{"formula": "ordered Ba0.75Ca0.25Se", "sg": "P4/mmm", "xc": "WC", "calculated band gap [eV]": 1.82}
{"formula": "ordered Zn0.5Cd0.5S0.25Se0.25Te0.5", "sg": "Amm2", "case": "biaxially strained by -2.4% in the (001) plane, cell otherwise fixed", "xc": "PBEsol", "calculated band gap [eV]": 0.50}
{"formula": "HgMnSeTe", "sg": "P-4m2", "xc": "PBEsol+SOC", "remark": "not the ground state", "calculated band gap [eV]": 0.00}
{"formula": "CaBNO5", "sg": "P3121", "xc": "r²SCAN0", "calculated band gap [eV]": 6.33}
{"formula": "Ru6PtNi2", "sg": "P-3m1", "case": "at 6 GPa", "xc": "LDA (VWN)", "calculated band gap [eV]": 0.00}
{"formula": "La2CuIrAs2O2", "sg": "P-4m2", "case": "-3% biaxial strain in the (001) plane", "xc": "TM", "calculated band gap [eV]": 0.00}
{"formula": "Y4FeZn3", "sg": "P4/mmm", "xc": "HSE06", "remark": "doubtful: the cell isn't fully relaxed", "calculated band gap [eV]": 0.00}
{"formula": "C14H18Br2I2N2", "sg": "P-1", "xc": "PBEsol", "calculated band gap [eV]": 2.51}
{"formula": "Au6NiBi", "sg": "P4/mmm", "xc": "HSE03", "calculated band gap [eV]": 0.00}
{"formula": "MgSiO3 post-perovskite", "case": "under biaxial strain of -1% in the (001) plane", "measured": "unstrained MgSiO3 (enstatite, Pbca): band gap = 8.8 eV (300 K, normal-incidence specular reflectance)", "xc": "r2SCAN", "calculated band gap [eV]": 6.22}
{"formula": "Sc2Bi2Sb2S9", "sg": "Cm", "xc": "optB88-vdW", "calculated band gap [eV]": 1.03}
{"formula": "Cs3NbSe2Te2", "sg": "Fmm2", "xc": "HISS", "calculated band gap [eV]": 2.62}
{"formula": "Nb11W", "sg": "Immm", "xc": "PBEsol", "calculated band gap [eV]": 0.00}
{"formula": "HfN", "sg": "P63/mmc", "case": "uniaxial strain ε = -0.75% along [0001]", "measured": "unstrained HfN (Fm-3m): band gap = 0 eV (a metal, no gap)", "xc": "LDA", "calculated band gap [eV]": 0.00}
{"formula": "Co6AgAl2", "sg": "Fmmm", "xc": "PBEsol", "calculated band gap [eV]": 0.00}
{"formula": "CaAuAg3", "sg": "I4mm", "xc": "LAK", "calculated band gap [eV]": 0.00}